Simulation summary

With DFT (PBE), we obtain for BiAl3O6 (R3) a harmonic average of the effective mass of holes over crystal directions of 1.908 m0, a modulus of rigidity (Hill average) of 86.56 GPa, a Young's modulus (Voigt–Reuss–Hill average) of 222.4 GPa, a c11 of 333.2 GPa and a c12 of 138.2 GPa.
With Tersoff (force field), we obtain for CSi9 (I-4) (+4.5% shear strain between [100] and [001]) a strain energy of 8.794 meV/atom and a τ_shear of 3.592 GPa.
Calculations on orthorhombic Cr2VO5 (No. 63) with DFT (r2SCAN) yield a magnetic moment of 0.88 μB/atom.
With DFT (PBEsol), we obtain for Suzuki-type Li6MgCl8 a volume per atom of 17.5 Å³ per atom.
Calculations on orthorhombic TiNb2N3 (No. 71) (uniaxial strain ∥ [001]: +1%) with DFT (PBE) yield an a-axis lattice constant of 3.051 Å, a b of 4.359 Å, a cell parameter along the c axis of 9.427 Å, a D_calc of 7.304 g/cm³, a mean distance to the closest neighbouring atom of 2.149 Å and a minimum first-shell coordination distance d_min of Nb of 2.186 Å.
With TASK, we obtain for hexagonal gallium monophosphide a calculated Eg (direct) of 2.224 eV. As measured, GaP (P63mc) has a band gap of 2.19 eV (nanostructure, film, 10 K, photoluminescence excitation).
Calculations on tetragonal Ni6InAs (No. 123) with MACE-MPA-0 (machine-learned potential) yield a volume per atom of 12.3 Å³ per atom.
With PBE+D3(BJ), we obtain for monoclinic SnSSe (No. 12) (uniaxial strain ∥ [010]: +0.5%) a strain energy of 0.183 meV/atom and an applied uniaxial stress (σ > 0 for tension) of 0.486 GPa.